hybrid DFT (HSE06) run on tetragonal CaTiO₃ perovskite, -1.5% strain applied along the [001] axis finished: calculated band gap Eg = 3.81 eV [measured: unstrained CaTiO3 (Pnma): band gap = 3.24 eV (powder, diffuse reflectance)]